* Ta4SnC2P (P-6m2, hexagonal), (11-20) face, slab thickness = 4.9 Å: HSE06 (remark: doubtful: it includes the strain energy of another functional's geometry) γ_surf 2.4 J m-2
* ZnTe (P6422): PET-OMat-S (machine-learned potential) atomic volume 27 Å^3/atom; vs experiment: ZnTe (F-43m): volume 28.22 Å³/atom (diffraction)
* Ba3Zn4Ga2 (C2/m, monoclinic), neutral gallium-on-zinc antisite (Ga_Zn) (next to 2 Ga and 1 Zn), 27-atom supercell, referenced to the pure elements: PET-OMat-S (machine-learned potential) formation enthalpy -0.4 eV
* B3Si (Imma), Ni substituting for Si (site 1 of 2), 1 in 8: PBEsol+DMFT maximum PM-phase persistent d-shell moment 0.021 Bohr magnetons, largest unscreened (instantaneous) d-shell local moment 0.669 Bohr magnetons